According to r²SCAN, TiSiC2 (space group P63mc) has a computed minimum direct band gap of 1.207 eV.
According to PBE, orthorhombic Ag3Sn (uniaxially strained by +1.5% along [100]) has a cell volume per atom of 19.5 A^3/atom. In the lab, unstrained Ag3Sn (Pmmn) shows a volume of 18.49 Å³/atom (diffraction).
According to LDA, carbon dioxide (space group P6222) has a heat of formation of -0.97 eV atom⁻¹.
At the MS2 level, AuMnP (space group P-62m) shows a net spin moment of 1.45 Bohr magnetons per atom.